First-principles data

formula; space group; method; volume [Å³/atom]; expt.
Fe2TiAl; Fm-3m; r2SCAN; 12; -
LaBi2O4Cl; P4/mmm; PBE; 18; -
Cu2NiMnO4; P2/m; r²SCAN+U; 11; -
Mn3WO6; R3; r²SCAN+U; 12; Mn3WO6 (R-3): volume 11.96 Å³/atom (diffraction)
Lu2HgTiO6; R3; r2SCAN; 13; -
Tl2CuNiCl6; P4/mmm; r²SCAN+U; 23; -
MgScAlO4; P2/m; PBE; 11; -
Cd3V2O8; C2/m; r2SCAN; 13; -
spinel CoCr2O4; -; PBE; 10; volume 10.34 Å³/atom (diffraction)
KFeI4; P4/nbm; r2SCAN; 44; -
VMnNi6; P4/mmm; r²SCAN+rVV10; 11; -
Rb2SiS3; C2/m; r²SCAN+rVV10; 29; volume 29.48 Å³/atom (296 K, diffraction)
Pb2P2O7; C2/m; PBE; 16; Pb2P2O7 (P-1): volume 13.86 Å³/atom (diffraction)
Lu3TaO7; Amm2; r2SCAN; 13; -
Ra3Ba2Zr3O11; P4mm; r2SCAN; 17; -
CuIrO2; R-3m; r2SCAN; 12; -